Computed values

With r2SCAN+rVV10, we obtain for hafnium ruthenium nitride (HfRuN2) in P3m1, no. 156 (fixed HfNbN2 cell) (remark: doubtful: the cells may differ in a second way, such as a distortion that only some of them made, so their differences needn't come from the stated change) a density of states within about 0.2 eV of the Fermi energy of 0.156 states/eV per atom.
Calculations on vanadium molybdenum silicide (VMo2Si6) in Fmmm, no. 69 (biaxially strained by +3% in the (100) plane) with RPBE yield a density of states within about 0.2 eV of the Fermi energy of 0.365 states/eV per atom.
With DFT-PBE, we obtain for indium gallium telluride (InGaTe2) in I222, no. 23 an average volume per atom of 31.3 Å3/atom.
Calculations on InYO3 in P3m1 (on the lattice of LaYO3) with DFT-PBEsol yield a lowest Γ-point phonon frequency excluding acoustic modes (imaginary reported as negative) of 60.06 cm⁻¹.
Calculations on erbium manganese sulfide (Er4MnS7) in Cm, no. 8 with DFT-PBE yield an a of 12.44 Å, a lattice constant b of 3.769 Å, a lattice constant c of 11.38 Å and an angle β between the conventional lattice vectors a and c of 104.9 °.
With rev-vdW-DF2, we obtain for Ge2Ga2Te5 in P-3m1, no. 164 (biaxially strained by +1% in the (0001) plane) an average of the two in-plane principal stresses (tension taken as positive) of 0.690 GPa.
Calculations on yttrium niobium oxide (YNbO4) in P21, no. 4 with DFT-PBEsol yield an average electron effective mass of 1.46 mₑ.
Calculations on Mg6S5Se in P3m1, no. 156 with DFT-PBE (remark: doubtful: it includes the strain energy of another functional's geometry) yield a formation energy per atom of -1.41 eV atom⁻¹.
With DFT-PBEsol, we obtain for TaTiNb2Cu4 in P4mm an average volume per atom of 14.6 Å3/atom.
With MACE-MPA-0 (machine-learned potential), we obtain for titanium osmium antimonide (TiOsSb) in P31m, no. 157 a Voigt–Reuss–Hill shear modulus of 37.83 GPa, an isotropic Young's modulus in the Voigt–Reuss–Hill (VRH) scheme of 104.2 GPa, a polycrystalline Poisson's ratio ν (Hill average) of 0.378, a longitudinal acoustic velocity (polycrystalline average) of 4.196 km s⁻¹, a transverse sound velocity vt of the polycrystalline aggregate of 1.861 km s⁻¹ and an elastic Debye temperature θD of 237.6 K.
With DFT-r2SCAN, we obtain for hafnium zirconium oxide (HfZrO4) in Pc, no. 7 (biaxially strained by -1% in the (100) plane) an average electron effective mass of 1.66 mₑ.
Calculations on Hf4PtCd in C2/m with DFT-r2SCAN yield a formation energy per atom of -0.43 eV atom⁻¹.
Calculations on hafnium zirconium molybdenum silicide (HfZr2MoSi4) in Pmmm, no. 47 (pressurized to 10 GPa) with PET-OMAD-S (machine-learned potential) yield an average volume per atom of 15.4 Å3/atom.
Calculations on tungsten molybdenum sulfide (WMoS4) in P-6m2, no. 187 with DFT (LDA) yield a calculated energy gap of 0.77 eV. Experiment gives WMoS4 (alloy, P63/mmc) a band gap of 1.4 eV (photoluminescence at ambient conditions).
Calculations on indium aluminum arsenide (In7AlAs8) in Pmm2, no. 25 (biaxially strained by +4.5% in the (001) plane) with DFT-r2SCAN yield a strain energy of 25.93 meV/atom and an average of the two in-plane principal stresses (tension taken as positive) of 3.139 GPa.
With PET-OMat-S (machine-learned potential), we obtain for zirconium titanium germanide (Zr3Ti2Ge3) in P63/mcm, no. 193 an elastic constant C44 of 65.98 GPa.
With DFT-r2SCAN, we obtain for GeSiO4 in Imm2 a calculated Eg (direct) of 4.928 eV.
Calculations on indium gallium aluminum antimonide (In2GaAlSb4) in R3m, no. 160 with DFT-r2SCAN (remark: doubtful: it includes the strain energy of another functional's geometry) yield a formation energy per atom of -0.22 eV atom⁻¹.
With r2SCAN+D3(BJ), we obtain for In3Ga2AlP6 in Cm (-1% uniaxial strain along [100]) a calculated energy gap of 1.43 eV.
With DFT (LDA), we obtain for Cs2PbCdBr6 in Pmm2 a hole effective mass mh* harmonically averaged over directions of 0.213 mₑ.
Calculations on molybdenum rhenium selenide (MoReSe4) in Cm, no. 8 with optB88-vdW yield a formation energy per atom of -0.37 eV atom⁻¹.
Calculations on Cd7ZnSe8 in P3m1 with DFT (LDA) (remark: doubtful: it includes the strain energy of another functional's geometry) yield a formation energy per atom of -0.53 eV atom⁻¹.
With HSE06@PBE, we obtain for Al3PAsSb in P3m1, no. 156 (pressurized to 2 GPa) a calculated Eg (direct) of 1.328 eV.
Calculations on tantalum titanium tungsten carbide (Ta2TiW2C5) in C2/m, no. 12 with WC yield a calculated energy gap of 0.00 eV.
Calculations on Sc6Co2In in Immm with DFT-PBE yield a largest on-site spin moment of 0.000 μB.
With DFT-PBE, we obtain for beryllium nickel germanide (Be6Ni7Ge2) in Fd-3m, no. 227 an a of 10.67 Å.
With GFN1-xTB (tight binding), we obtain for W3NbS7Se in P3m1, no. 156 (biaxially strained by +2% in the (0001) plane) a density of states within about 0.4 eV of the Fermi energy of 0.248 states/eV per atom, a strain energy of 8.879 meV/atom and an average of the two in-plane principal stresses (tension taken as positive) of 3.920 GPa.
With DFT-r2SCAN, we obtain for Fe3NiO6 in Pc a largest on-site spin moment of 3.960 μB.
Calculations on niobium oxide (NbO2) in Fm-3m, no. 225 with MACE-MPA-0 (machine-learned potential) yield an energy difference ΔE vs. the rutile-type polymorph of 174.2 meV/atom.
With DFT-PBEsol, we obtain for NaSn2 intermetallic in I4/mmm, no. 139 a formation energy per atom of -0.13 eV atom⁻¹. Experiment gives NaSn2 (phase not stated) a formation enthalpy of -20 kcal/mol, or -0.289 eV/atom (298 K).
Calculations on CdMnSe2 in Cm (-0.8% biaxial strain in the (010) plane) with DFT-PBEsol (remark: doubtful) yield a hole effective mass mh* harmonically averaged over directions of 0.563 mₑ.
With PET-OMAD-S (machine-learned potential), we obtain for niobium carbide (NbC) in P63/mmc, no. 194 a formation energy per atom of -0.57 eV atom⁻¹. As measured, NbC (Fm-3m) has a formation enthalpy of -138.9 kJ/mol (298 K).